GW (G0W0 from PBE) run on ordered Ga0.75Al0.25N in P3m1, (0001) biaxial strain, ε = +3% finished: computed band gap = 3.14 eV; vs experiment: Ga0.75Al0.25N (alloy, amorphous): optical gap 4.1 eV (film, from transmission cutoff near 300 nm, UV-visible transmission)
LDA run on HfSnZr2O6Te2 in Fmm2 (remark: doubtful) finished: DOS within ~0.4 eV of EF = 0.147 states/eV per atom
GGA-PBEsol run on rocksalt strontium monotelluride, (001) biaxial strain, ε = +1.6% finished: mass density = 4.819 g/cm³, average nearest-neighbor distance = 3.291 Å, minimum distance from Te to its nearest neighbors = 3.291 Å, longest Te–X distance (X = first-shell neighbor) = 3.357 Å, perpendicular strain ε⊥ along the (001) normal = -0.392 %; vs experiment: unstrained SrTe (rock-salt, Fm-3m): density 4.83 g/cm³
GGA-PBEsol run on Si2N2O in Cmc21, +2% uniaxial strain along [001], other dimensions held (remark: without LO-TO splitting) finished: ω_max(Γ) = 1057 cm⁻¹
PET-OMAD-S+D3(BJ) (machine-learned potential) run on zincblende zinc(II) sulfide, (111) biaxial strain, ε = -2% finished: strain energy per atom = 7.601 meV per atom, mean in-plane normal stress in the tension-positive convention = -3.346 GPa
vdW-DF-C09 run on VNiSi in P-62m (remark: not the ground state) finished: DOS within ~0.2 eV of EF = 0.959 states/eV per atom, spin polarisation of the electronic states near the Fermi level = 19.62 %, maximum site-projected spin moment = 0.527 μ_B
GGA-PBE run on SiWO5 in I4mm, at 9 GPa finished: mean atomic volume = 14.2 Å^3/atom
GGA-PBE run on ZrTa3Nb4N8 in P3m1, (0001) biaxial strain, ε = +1.5% finished: perpendicular strain ε⊥ along the (0001) normal = -0.743 %
TPSS run on KYNb2O6 in P4/mmm (remark: doubtful: it includes the strain energy of another functional's geometry) finished: ΔHf = -2.68 eV atom⁻¹
WC run on elemental lead (Pb) in Fm-3m finished: mean atomic volume = 30.8 Å^3/atom; vs experiment: volume 30.33 Å³/atom (diffraction)
GGA-PBE run on GaAlO3 in R32 finished: mass density = 5.097 g/cm³, average nearest-neighbor distance = 1.915 Å, unit-cell parameter a = 4.942 Å, lattice parameter c = 13.37 Å, ⟨d⟩ from the Ga site to its 6 NNs = 2.021 Å
revPBE run on Hf4Tl3 in P6/mmm finished: computed band gap = 0.00 eV
HSE06@PBE run on CdZnSSe in P3m1, [0001] axis strained uniaxially by -3.6% finished: computed minimum direct band gap = 2.402 eV; vs experiment: Cd0.5Zn0.5S0.5Se0.5 (wurtzite, P63mc): band gap 2.45 eV (film, 300 K, optical transmission)
PET-MAD-S 1.6+D3(BJ) (machine-learned potential) run on Cd2Mg2S3Se in Pmm2 finished: bulk modulus K = 58 GPa
GGA-PBEsol run on SrHfSb2Te2 in P4mm, -1.5% biaxial strain in the (100) plane (remark: without LO-TO splitting) finished: ω_max(Γ) = 158 cm⁻¹
GGA-PBEsol run on Nb3Sb in Pm-3n, +1.6% biaxial strain in the (001) plane (remark: doubtful) finished: DOS within ~0.2 eV of EF = 0.484 states/eV per atom
GGA-PBE run on GeSi3C3Sn in Pmm2, [100] axis strained uniaxially by -3% finished: mean atomic volume = 13.6 Å^3/atom
SCAN run on Sr3CdFe2O6 in C2/m finished: DOS within ~0.4 eV of EF = 0.161 states/eV per atom, spin polarisation of the electronic states near the Fermi level = -19.22 %, maximum site-projected spin moment = 3.453 μ_B
GGA-PBE run on Sn4Ge3 in C2/m, at 4 GPa finished: longest Ge–X distance (X = first-shell neighbor) = 3.484 Å, relative volume change = -7.348 %
GGA-PBEsol run on Cd3SeTe2 in Imm2, at 8 GPa finished: mean atomic volume = 27.9 Å^3/atom
MACE-MPA-0 (machine-learned potential) run on Mn2FePtNi12 in Pmmm (remark: without LO-TO splitting) finished: ω_max(Γ) = 251 cm⁻¹
MACE-MPA-0 (machine-learned potential) run on Cr3Si in Fm-3m, +3% biaxial strain in the (110) plane finished: mean atomic volume = 11.7 Å^3/atom; vs experiment: unstrained Cr3Si (Pm-3n): volume 11.81 Å³/atom (diffraction)
GGA-PBEsol run on zinc-blende AlP in F-43m, -0.5% biaxial strain in the (110) plane finished: mean atomic volume = 20.3 Å^3/atom
LDA run on ordered PbS0.5Se0.5 in P-4m2 finished: mean atomic volume = 35.1 Å^3/atom